compound & space group & system & lab value & theory & result \\
\hline
sphalerite-type CdTe & - & (001) in-plane biaxial strain of +2% & unstrained CdTe (F-43m): volume = 34.01 Å³/atom (diffraction) & Stillinger-Weber (force field) & mean atomic volume 35.2 A^3/atom \\
cubic Hf$_{3}$ScN$_{4}$ & Pm-3m, no. 221 & - & - & GGA-PBEsol & polycrystalline shear wave velocity 3.938 km s⁻¹; θ$_{D}$^el 579.7 K \\